Computed values

When MnFeCo (Fmm2) is calculated with MACE-MPA-0 (machine-learned potential), the bulk modulus B0 is 95 GPa. When NaI (Fm-3m) is calculated with LDA, the bulk modulus B0 is 21 GPa. In the lab, it shows a bulk modulus of 14.87 GPa (NaCl structure, ultrasonic). When RuCuNi (I4mm) is calculated with PET-OMat-S (machine-learned potential), the bulk modulus B0 is 197 GPa. We ran SevenNet-l3i5 (machine-learned potential) on rutile VO2 (P42/mnm) (remark: doubtful: it relaxed to a cell whose proportions differ from the given one's by over 8%) and found that its bulk modulus B0 is 232 GPa. Experimentally, VO2 (monoclinic M1, P21/c) has a bulk modulus of 194 GPa (single crystal, 300 K, single-crystal XRD equation of state). When HfWCSi (R3m) is calculated with PET-OMAD-S (machine-learned potential), the bulk modulus B0 is 185 GPa. We ran GFN1-xTB (tight binding) on B4PN3 (P-43m) and found that its bulk modulus B0 is 293 GPa. When Li2NaAs (Fm-3m) is calculated with GGA-PBE, the bulk modulus B0 is 34 GPa. When Ta5NbN6 (Imm2) is calculated with PET-OMat-S (machine-learned potential), the bulk modulus B0 is 310 GPa. When MnFeSb (P-62m) is calculated with PET-OMat-S (machine-learned potential), the bulk modulus B0 is 99 GPa. We ran GGA-PBE on alpha-cristobalite GeO2 and found that its bulk modulus B0 is 20 GPa. In experiments on GeO2 (rutile, P42/mnm), the bulk modulus is 265 GPa (single crystal, isothermal, K' assumed 4, diamond anvil cell XRD). We ran LDA on MgO (P4_2/mnm) (on the lattice of ZnO) and found that its bulk modulus B0 is 126 GPa. In the lab, unstrained MgO (periclase, Fm-3m) shows a bulk modulus of 160 GPa (single crystal, 298 K, adiabatic). When Mo (Im-3m) is calculated with r²SCAN+rVV10, the bulk modulus B0 is 280 GPa. Experimentally, it has a bulk modulus of 262.6 GPa (bcc, 298 K). We ran BLYP on NbFeBi (F-43m) (on the lattice of NbFeSb) and found that its bulk modulus B0 is 172 GPa. We ran EAM (force field) on CoCu3 (Pmmm) and found that its bulk modulus B0 is 131 GPa. We ran PET-OMat-S (machine-learned potential) on Co4SiGe3 (Pm) and found that its bulk modulus B0 is 157 GPa. When TaNbMo2P4 (Pmm2) is calculated with MACE-MPA-0 (machine-learned potential), the bulk modulus B0 is 220 GPa. We ran PET-OMat-S (machine-learned potential) on HfMnP (P4/nmm) and found that its bulk modulus B0 is 194 GPa. We ran GGA-PBEsol on L12 La3In (Pm-3m) and found that its bulk modulus B0 is 44 GPa. When In2GaSbAs2 (P3m1) is calculated with r²SCAN, the bulk modulus B0 is 55 GPa. When Pt8In2Sb (P4/mmm) is calculated with PET-OMAD-S (machine-learned potential), the bulk modulus B0 is 194 GPa. We ran SevenNet-0+D3(BJ) (machine-learned potential) on TaNbP2 (Imm2) and found that its bulk modulus B0 is 213 GPa. When CuCoOSe (R3m) is calculated with PET-MAD-S 1.6 (machine-learned potential), the bulk modulus B0 is 122 GPa. When TiNbMoSi6 (P2) is calculated with PET-OMAD-S (machine-learned potential), the bulk modulus B0 is 164 GPa. We ran GGA-PBE on TlSe (F-43m) and found that its bulk modulus B0 is 26 GPa. In experiments on TlSe (TlSe type (TlSe I), I4/mcm), the bulk modulus is 26.8 GPa (polycrystal, 298 K, high-pressure X-ray diffraction). We ran r²SCAN on In2GaAlAs4 (P-4m2) and found that its bulk modulus B0 is 66 GPa. We ran SevenNet-0+D3(BJ) (machine-learned potential) on Mg4Zr2SnSiN8 (P1) and found that its bulk modulus B0 is 134 GPa. We ran r²SCAN on Cu2In2SeS3 (C2) and found that its bulk modulus B0 is 70 GPa. When AlGa2SbAs2 (P3m1) is calculated with GGA-PBEsol, the bulk modulus B0 is 63 GPa. We ran MACE-MPA-0 (machine-learned potential) on MnSiN2 (Cm) and found that its bulk modulus B0 is 133 GPa. When TaTi3Si3Ge (Pm) is calculated with PET-OMat-S (machine-learned potential), the bulk modulus B0 is 154 GPa. We ran rVV10 on SbNbS4 (P-6m2) and found that its bulk modulus B0 is 44 GPa. When W6RuPt (P4/mmm) is calculated with MACE-MPA-0 (machine-learned potential), the bulk modulus B0 is 272 GPa.